SiSn [P3m1], (0001) biaxial strain, ε = -1.5%; GFN1-xTB (tight binding); volume: 26.5 Å³/atom
GaAlN2 [P3m1]; GW (G0W0@PBE); calculated smallest direct gap: 4.303 eV
CaO₆PbSn₂ [P4/mmm]; PBE0@PBE; calculated band gap: 4.21 eV
A-type Gd₂O₃, (0001) biaxial strain, ε = +1%; SevenNet-l3i5 (machine-learned potential); volume: 14.6 Å³/atom; vs experiment: unstrained Gd2O3 (Ia-3): volume = 15.70 Å³/atom (diffraction)
Ge-III; PBE; volume: 21.6 Å³/atom; vs experiment: volume = 20.45 Å³/atom (diffraction)
MgZnO2 [P3m1]; rigid-ion Morse (force field) (remark: without LO-TO splitting); highest zone-center phonon frequency: 637 cm-1
I₂OTeV₂ [P4mm], at 2 GPa; MS2; calculated band gap: 0.00 eV
w-AlN, (0001) biaxial strain, ε = +0.75%; PET-MAD-S 1.6 (machine-learned potential); energy relative to the unstrained cell: 1.681 meV/atom; mean in-plane stress, positive in tension: 3.317 GPa
BN [P6̄m2]; rev-vdW-DF2; density: 2.331 g/cm³; mean distance to the nearest neighbour: 1.449 Å; lattice constant a: 2.511 Å; lattice constant c: 6.477 Å; shortest distance from B to another atom: 1.449 Å; vs experiment: a = 2.504, c = 6.661 Å (α, hexagonal); BN (zincblende, F-43m): density = 3.45 g/cm³ (298 K)
C₈Hf₅Nb₃ [P4mm]; r2SCAN; density of states within about 0.4 eV of the Fermi level: 0.233 states/eV per atom
Nb₂Pd₃S₈ [Pbam]; r2SCAN (remark: doubtful); mean electron effective mass: 0.75 m_e
SrCaMg4 [P63mc], -4.5% biaxial strain in the (0001) plane, other dimensions held; PBEsol; mean distance to the nearest neighbour: 3.181 Å; shortest distance from Mg to its first shell of neighbours: 2.985 Å; longest distance from Mg to its first shell of neighbours: 3.084 Å
AlBN2 [P3m1], +2.4% uniaxial strain along [0001], other dimensions held; CHGNet 0.3.0 (machine-learned potential); energy relative to the unstrained cell: 7.386 meV/atom; uniaxial stress, positive in tension: 12.04 GPa
L12 Fe₃Ga [Pm3̄m], ferromagnetic configuration; PBEsol; density of states within about 0.4 eV of the Fermi level: 0.639 states/eV per atom; spin polarisation near the Fermi level: -23.51 %; largest spin moment on one atom: 2.300 μB; vs experiment: Fe3Ga (Fm-3m): ordered moment = 2.18 μB (for Fe, 298 K, site D)
Cr2CN [P4/mmm]; HSE06; net magnetic moment: 0.00 μB/atom
Hg [P6/mmm], uniaxial strain ∥ [0001]: +1.6%; PBE; calculated band gap: 0.00 eV; vs experiment: unstrained Hg (solid): band gap = 0 eV (a metal, no gap)
CGe₄Sn [P3m1]; PET-OMat-S (machine-learned potential); volume: 21.8 Å³/atom
Ba₂O₆TiZr [P4/mmm], +3% [110] uniaxial strain, lateral dimensions fixed; revTPSS; calculated smallest direct gap: 1.954 eV
BiSbSe3, sheet, +1.2% biaxial strain in its plane; PBE (remark: doubtful); hole mass (harmonic mean over directions): 0.968 m_e
AlNP₂Sb₂ [P3m1]; MACE-MPA-0 (machine-learned potential) (remark: doubtful: it relaxed to a cell whose proportions differ from the given one's by over 8%); elastic constant C44: 9.78 GPa
Ca₂PbSn₅ [Pmmm], under +1.5% shear between [100] and [001]; PBE; density of states within about 0.2 eV of the Fermi level: 0.352 states/eV per atom
AlGa₂P₂Sb [P3m1]; PBE (remark: doubtful); shear modulus (Hill average): 31.87 GPa; Young's modulus (Hill average): 81.56 GPa; elastic constant C11: 101.4 GPa; elastic constant C12: 47.92 GPa; elastic constant C13: 30.34 GPa; elastic constant C33: 135.8 GPa
Cu3PS4 [Pm]; PBEsol; density: 4.225 g/cm³; mean distance to the nearest neighbour: 2.175 Å
CaMoO₆Sr₂ [Fm3̄m], at 3 GPa; PBE; lowest optical phonon at the zone centre (negative if imaginary): -186.1 cm⁻¹